DFT results

formula & space group & experiment & method & V/N [Å^3/atom] \\
\hline
C4 Cr1 V4 & I4/m, #87 & - & r²SCAN & 9.9 \\
Li2 O3 Pd2 & P-1, #2 & - & r²SCAN & 11.6 \\
Be1 Cl4 Li2 & I-42m, #121 & - & r²SCANh & 21.7 \\
As1 O5 Sb1 & C2/c, #15 & As1 O5 Sb1 (P212121): volume 14.04 Å³/atom (diffraction) & r²SCAN & 13.4 \\
B2 Co1 Ni1 & Pmc2_1, #26 & - & r²SCAN & 7.8 \\
Au1 Li1 Na1 Sb1 & Pmmn, #59 & - & r²SCAN+rVV10 & 22.6 \\
Ba1 F4 V1 & Cmc2_1, #36 & - & r²SCAN+U & 15.5 \\
Bi3 Lu5 & P6_3/mcm, #193 & - & r²SCAN & 26.9 \\
quartz-type BAsO4 & P3121 & volume 10.25 Å³/atom (diffraction) & HSE & 10.5 \\
P2 Sc1 & P2_1/c, #14 & - & r²SCAN & 17.1 \\
Bi1 Pb1 Pd2 & P-6m2, #187 & - & r²SCAN & 22.3 \\
Br1 H1 Lu1 & R-3m, #166 & - & GGA-PBE & 21.1 \\
Sc2FeGa8 & P4/mmm & - & r²SCAN & 16.4 \\
Cl6 Eu1 Li1 Rb2 & Fm-3m, #225 & - & r²SCAN & 28.4 \\
dinickel phosphide & P-62m, #189 & volume 11.17 Å³/atom (diffraction) & r²SCAN & 10.9 \\
Fe5 O8 Zn1 & Pmma, #51 & - & r²SCAN+U & 10.9 \\
As1 Rb1 & P2_1/c, #14 & As1 Rb1 (P212121): volume 34.27 Å³/atom (diffraction) & r²SCAN+rVV10 & 33.4 \\
Cs1 Ir2 Sb1 Sn1 & I4mm, #107 & - & r²SCAN & 28.6 \\
I5 Mn4 N1 & P31m, #157 & - & r²SCAN+U+rVV10 & 30.5 \\
Li4 O7 V2 & C2/m, #12 & - & r²SCAN & 13.4 \\
Fe2 S4 Y1 & P-1, #2 & - & r²SCAN & 21.8 \\
K2AgP & Cmcm & volume 28.14 Å³/atom (diffraction) & r²SCAN & 28.1 \\
Mg3SiO5 & R-3 & - & r²SCAN & 12.2 \\
Cl4 In1 Y1 & P2/c, #13 & - & r²SCAN+rVV10 & 30.1 \\